First-principles data

According to r²SCAN+D3(BJ), C4N4O4Si (P21/c) has an a of 10.37 Å, a lattice constant b of 7.106 Å, a lattice parameter c of 9.856 Å, a crystal density of 1.814 g/cm^3, a mean nearest-neighbour (NN) spacing of 1.215 Å and an interaxial angle β in the conventional cell of 98.39 °.

According to PET-MAD-S 1.6 (machine-learned potential), hexagonal RbKNaAs (P6_3mc) has a single-crystal elastic constant C44 of 10.31 GPa, a Poisson's ratio (Hill) of 0.213, a polycrystalline longitudinal sound velocity of 3.258 km s⁻¹, a polycrystalline shear wave velocity of 1.966 km s⁻¹ and a Debye temperature derived from elastic moduli of 199.3 K.

At the rVV10 level, orthorhombic CH3Cl3Sn (Pnma) shows a V/N of 19 A^3/atom. Measurements on it find a volume of 20.38 Å³/atom (293 K, diffraction).

At the OFR2 level, monoclinic Nb4Se3S5 (Cm) (ordered, space group Cm, 58% unlike pairs) shows a mean density of states in a window of roughly ±0.4 eV centred on EF of 0.541 states/eV per atom.

According to r²SCAN+D3(BJ), CB4Cl6O (R3m) (remark: doubtful: two programs disagree under rVV10) has an electron band mass of 2.29 m_0.

According to r²SCAN-L, tetragonal TiW5Ge2 (P-4m2) (at 12 GPa) has a mean density of states in a window of roughly ±0.2 eV centred on EF of 0.410 states/eV per atom.

According to HSE06, BiTe (P63/mmc) has a mean Fermi speed of 5.513 10⁵ m/s.

According to PBEsol, orthorhombic VWO4 (Pmn2_1) has an enthalpy of formation of -2.1 eV per atom.

According to PBEsol, Ni6CuGe (P-6m2) (+3% uniaxial strain along [1-100], other dimensions held) has a mean density of states in a window of roughly ±0.2 eV centred on EF of 1.272 states/eV per atom, a spin polarization around the Fermi energy of -45.84 %, a highest spin moment of any atom of 0.272 μ_B, a strain energy Es of 8.795 meV/atom and a uniaxial tensile stress (negative in compression) of 8.426 GPa.

According to AM05, Mo (Im-3m) (-1.5% biaxial strain in the (111) plane) has a mean density of states in a window of roughly ±0.2 eV centred on EF of 0.605 states/eV per atom, a mean Fermi speed of 8.171 10⁵ m/s, a strain energy Es of 9.665 meV/atom and a mean in-plane stress σ∥ (positive = tensile) of -6.569 GPa.

At the HSE06 level, tetragonal copper zinc tin sulphide (I-42m) shows a computed smallest valence-to-conduction band gap at the same k-point of 1.317 eV.

At the r2SCAN level, monoclinic zirconium oxide (P2_1/c) (uniaxial strain ε = -3% along [001]) shows an electron band mass of 1.55 m_0.

At the PBEsol level, InAl3SbAs3 (P3m1) shows an enthalpy of formation of -0.3 eV per atom.

At the AM05 level, hexagonal NiAuPd3Al (P-6m2) (at the lattice parameters of NiAuPd3In) shows a mean density of states in a window of roughly ±0.2 eV centred on EF of 0.546 states/eV per atom.

According to LDA, cubic Ca3CoO (Pm-3m) (spiral magnetic structure, 120° turn angle) has a net spin moment of 0.0 μB/atom.

At the WC level, trigonal sodium thiochromite (P-3m1) shows a highest spin moment of any atom of 2.745 μ_B. In the lab, NaCrS2 (O3-type layered, rhombohedral, R-3m) shows an ordered moment of 3 μB (for Cr, quoted experimental value).

At the r2SCAN level, tetragonal silver aluminum disulfide (P4_2/m) shows a computed smallest valence-to-conduction band gap at the same k-point of 3.395 eV. Experimentally, AgAlS2 (I-42d) has a band gap of 3.13 eV (single crystal, room-temperature gap).

At the PBEsol level, monoclinic Hg3AsI3 (Pm) shows a V/N of 36 A^3/atom.

According to HSE06, low-temperature monoclinic BaBiO3 (P21/c) (+2% biaxial strain in the (001) plane) has a computed smallest valence-to-conduction band gap at the same k-point of 1.655 eV.

At the HSE06 level, trigonal ScInSi2 (P-3m1) shows a computed band gap of 0.0 eV.

According to HSE06, rhombohedral Li4RhAg3 (R-3m) has an incompressibility of 54 GPa.

According to PET-OMat-S (machine-learned potential), triclinic FeCoCl3I (P1) has a wavenumber of the lowest-lying optical phonon at the Brillouin zone centre (negative if imaginary) of 34.90 1/cm.

According to PBEsol, tetragonal PtPd2Cu (P4/mmm) has a V/N of 14 A^3/atom.

At the r²SCAN+D3(BJ)-ATM level, tetragonal K2CdTiO4 (I-4) shows a computed band gap of 3.6 eV.